With r2SCAN+D3(BJ), we obtain for Fe substituting for Mo (site 1 of 2) in WMo3S8 (Imm2) (1 in 6) a lattice parameter along the a axis of 3.177 Å, a b lattice parameter of 24.55 Å, a lattice constant c of 5.485 Å, a mean dopant-site bond length (CN = 6) of 2.344 Å and a relative variation of the volume per atom of -0.358 %. Calculations on inverse perovskite Ca3PbO with DFT-PBEsol yield a lattice parameter along the a axis of 4.804 Å. Experimentally, Ca3PbO (Pm-3m) has a = 4.847 Å (antiperovskite). Calculations on a film with its surfaces parallel to the (100) planes of TaW (about 8 Å thick) with DFT-PBEsol yield a lattice parameter along the a axis of 4.514 Å, a b lattice parameter of 4.563 Å, an average nearest-neighbor distance ⟨d_NN⟩ of 2.668 Å and a geometric thickness (center to center of the outermost atoms) of 6.247 Å. With DFT (r2SCAN), we obtain for an Al_Zn center in HgZnTe2 (R3m) (1 in 7) a lattice parameter along the a axis of 4.498 Å, a lattice constant c of 22.20 Å, a mean dopant-site bond length (CN = 4) of 2.687 Å and a relative variation of the volume per atom of 1.636 %. With DFT-PBE, we obtain for PbSiGe2 (Pmn21) a lattice parameter along the a axis of 4.193 Å, a b lattice parameter of 8.522 Å and a lattice constant c of 6.048 Å. Calculations on a Pd_Cu center in AlCu (R-3m) (1 in 16) with DFT-PBEsol yield a lattice parameter along the a axis of 2.754 Å, a lattice constant c of 12.23 Å, a mean dopant-site bond length (CN = 12) of 2.693 Å and a relative variation of the volume per atom of 0.328 %. Calculations on a Pb_Zr center in ZrSnTe (P4/nmm) (1 in 8) with DFT-PBE yield a lattice parameter along the a axis of 4.146 Å, a lattice constant c of 8.908 Å, a mean dopant-site bond length (CN = 9) of 3.242 Å and a relative variation of the volume per atom of 3.261 %. Calculations on RhIrO4 (Cmmm) with DFT-PBE yield a lattice parameter along the a axis of 6.387 Å, a b lattice parameter of 6.447 Å, a lattice constant c of 3.151 Å, a volumetric mass density of 9.191 g/cm3, an average nearest-neighbor distance ⟨d_NN⟩ of 1.972 Å and a separation of the closest pair of atoms of 1.951 Å. With DFT-PBE, we obtain for In5AsSb4 (I-4m2) a lattice parameter along the a axis of 4.650 Å, a lattice constant c of 32.48 Å, a volumetric mass density of 5.373 g/cm3, an average nearest-neighbor distance ⟨d_NN⟩ of 2.825 Å and a separation of the closest pair of atoms of 2.742 Å. With DFT (r2SCAN), we obtain for an Au_Ag center (site 1 of 2) in Ag (R-3m) (3.7% Au) a lattice parameter along the a axis of 2.890 Å, a lattice constant c of 21.51 Å, a mean dopant-site bond length (CN = 12) of 2.906 Å and a relative variation of the volume per atom of -0.157 %. Calculations on Sr2CN2Cl2 (C2/m) with DFT-PBEsol yield a lattice parameter along the a axis of 9.606 Å, a b lattice parameter of 4.231 Å, a lattice constant c of 7.190 Å and an angle β between the conventional lattice vectors a and c of 98.22 degrees. Measurements on it find a = 9.623, b = 4.251, c = 7.25 Å (single crystal, single-crystal structure determination, on the paper's own axes). Calculations on In substituting for Cd (site 2 of 2) in MgCd2Zn3O6 (Cm) (1 in 6) with DFT (r2SCAN) yield a lattice parameter along the a axis of 12.39 Å, a b lattice parameter of 3.350 Å, a lattice constant c of 7.931 Å, a mean dopant-site bond length (CN = 4) of 2.067 Å and a relative variation of the volume per atom of 0.338 %. Calculations on MnBi2Te4 (R-3m) with PBE+D3(BJ) yield a lattice parameter along the a axis of 4.280 Å and a lattice constant c of 40.39 Å. In experiments on it, a = 4.334, c = 40.91 Å (diffraction). With DFT (r2SCAN), we obtain for a N_C center (site 2 of 2) in 4H-SiC (25% N) a lattice parameter along the a axis of 3.077 Å, a lattice constant c of 9.918 Å, a mean dopant-site bond length (CN = 4) of 1.868 Å and a relative variation of the volume per atom of -1.610 %. With DFT-PBEsol, we obtain for a film with its surfaces parallel to the (010) planes of NiCu5 (about 11 Å thick) a lattice parameter along the a axis of 3.532 Å, a b lattice parameter of 3.561 Å, an average nearest-neighbor distance ⟨d_NN⟩ of 2.471 Å and a geometric thickness (center to center of the outermost atoms) of 8.758 Å. With DFT-PBEsol, we obtain for MgZn2S3 (P3m1) a lattice parameter along the a axis of 3.849 Å and a lattice constant c of 18.97 Å. Calculations on a Hf_V center (3-fold site) in V5B2Si (Fmmm) (1 in 20) with DFT (r2SCAN) yield a lattice parameter along the a axis of 8.206 Å, a b lattice parameter of 8.176 Å, a lattice constant c of 10.82 Å, a mean dopant-site bond length (CN = 3) of 2.367 Å and a relative variation of the volume per atom of 2.454 %. With DFT-PBE, we obtain for a W_Zr center in HfZrCN (P3m1) (11.1% W) a lattice parameter along the a axis of 3.201 Å, a lattice constant c of 5.516 Å, a mean dopant-site bond length (CN = 6) of 2.232 Å and a relative variation of the volume per atom of -1.287 %. Calculations on a 2D sheet of AgP2BiS6 with DFT-PBE yield a lattice parameter along the a axis of 6.462 Å and a geometric thickness (center to center of the outermost atoms) of 3.444 Å. Calculations on a F_O center (site 2 of 5) in B-type Sc2O3 (C2/m) (1 in 18) with DFT-PBE yield a lattice parameter along the a axis of 13.37 Å, a b lattice parameter of 3.200 Å, a lattice constant c of 8.082 Å, a mean dopant-site bond length (CN = 4) of 2.312 Å and a relative variation of the volume per atom of 0.503 %. With DFT-PBE, we obtain for a Sb_Ti center (site 1 of 2) in LaTi2TaO8 (I-4m2) (1 in 6) a lattice parameter along the a axis of 7.121 Å, a lattice constant c of 6.469 Å, a mean dopant-site bond length (CN = 4) of 1.985 Å and a relative variation of the volume per atom of 1.998 %. With DFT (r2SCAN), we obtain for LiNiP2O7 (C2) a lattice parameter along the a axis of 6.568 Å, a b lattice parameter of 7.896 Å and a lattice constant c of 4.441 Å. Calculations on TiSi (Cmmm) with DFT-PBE yield a lattice parameter along the a axis of 3.648 Å, a b lattice parameter of 4.194 Å and a lattice constant c of 3.819 Å. Calculations on W3MoS4Se4 (P1) with PBE+D3(BJ) yield a lattice parameter along the a axis of 3.217 Å, a b lattice parameter of 5.567 Å and a lattice constant c of 12.88 Å.